ScHfAl (P6_3/mmc) | r²SCAN | atomic volume 20.4 Å^3/atom
Nb5TlPb2Te2 (P4/mmm) | rev-vdW-DF2 | atomic volume 23.6 Å^3/atom
spinel cadmium indium sulfide | HSE06 | atomic volume 23.2 Å^3/atom [observed: volume = 22.48 Å³/atom (diffraction)]
Mg2MnCu3Sb3 (Imm2) | r²SCAN | atomic volume 19.4 Å^3/atom
CaSn3 (Pm-3m) | r²SCAN | atomic volume 26.6 Å^3/atom [observed: volume = 26.49 Å³/atom (diffraction)]
Zn10Si9P16Te4 (I-4) | r2SCANh | atomic volume 20.4 Å^3/atom
LuNi7O12 (Im-3) | r²SCAN | atomic volume 9.1 Å^3/atom
Ta6O (C2/m) | r²SCAN | atomic volume 16.3 Å^3/atom
La4BiO4I (C2/m) | r²SCAN | atomic volume 23.2 Å^3/atom
Li4Al8Nb3VN16 (P2_1) | r²SCAN | atomic volume 11.2 Å^3/atom
Cd3SiAs6 (Pnn2) | r2SCAN+rVV10 | atomic volume 25.8 Å^3/atom
Nb2O3F3 (P-3m1) | r2SCAN+rVV10 | atomic volume 16.9 Å^3/atom
Sn2SbSe (R-3m) | r2SCAN+rVV10 | atomic volume 27.3 Å^3/atom
Sc2O (Pn-3m) | r²SCAN | atomic volume 18.5 Å^3/atom
Ni2BeSi2 (P-3m1) | PBEsol | atomic volume 11.2 Å^3/atom
KNaSnSi3As6 (C2/c) | r²SCAN | atomic volume 26.1 Å^3/atom
CdZn3Se4 (P6_3mc) | r2SCAN+rVV10 | atomic volume 23.8 Å^3/atom
LiBe2NbO4 (P63/mmc) | r²SCAN | atomic volume 8.3 Å^3/atom
Mg2TiO3 (P-3m1) | r2SCAN+U | atomic volume 9.7 Å^3/atom
Ca4LaBiTa2O12 (P1) | r²SCAN | atomic volume 13.6 Å^3/atom
Rb3NbO4 (Pnma), nonmagnetic calculation | r2SCAN+U | atomic volume 21.7 Å^3/atom
LaZnSbO (P4/nmm) | HSE06 | atomic volume 21.5 Å^3/atom
ZnMoSeO6 (P2_12_12) | r2SCAN+rVV10 | atomic volume 12.2 Å^3/atom
BaAg4Cd (Cmmm) | PBEsol | atomic volume 22.4 Å^3/atom